## tetragonal SbSO (No. 139)
HSE06 results
volume: 17.2 Å³ per atom

## In2Al4N5Sb (P3m1)
vdW-DF3-opt2 results
volume: 14.7 Å³ per atom

## monoclinic PNO (No. 9)
AM05 results
volume: 12.4 Å³ per atom

## tetragonal LaNdBiO2 (No. 123)
MACE-MPA-0 (machine-learned potential) results
volume: 23.1 Å³ per atom

## monoclinic Cu5Ge (No. 12)
r2SCAN results
volume: 12.0 Å³ per atom

## monoclinic C2HgN2Se2 (No. 12)
SevenNet-0+D3(BJ) (machine-learned potential) results
volume: 21.4 Å³ per atom

## Pd4NiCoSn2 (Pmmm)
HSE06 results
volume: 15.2 Å³ per atom

## tetragonal In4GaAs5 (No. 82)
r2SCAN results
volume: 27.2 Å³ per atom

## CsCl-type RhIn, ε_biax = +3% in the (001) plane
WC results
volume: 16.7 Å³ per atom
experiment: unstrained RhIn (Pm-3m): volume = 16.32 Å³/atom (diffraction)

## orthorhombic Mn5Pd (No. 47)
SevenNet-l3i5 (machine-learned potential) results
volume: 12.2 Å³ per atom

## trigonal Co3Pt4Cu5 (No. 156)
r2SCAN results
volume: 12.9 Å³ per atom

## cubic RhPdIn2 (No. 225)
HISS results
volume: 16.7 Å³ per atom

## B1 InSe
rev-vdW-DF2 results
volume: 25.3 Å³ per atom

## tetragonal Sr2OPo (No. 129)
BEEF-vdW results
volume: 29.5 Å³ per atom

## cubic Ni2SiGe (No. 225), P = 12 GPa
optB88-vdW results
volume: 11.7 Å³ per atom

## trigonal Na2ThSb2 (No. 164)
r2SCAN+SOC results
volume: 31.7 Å³ per atom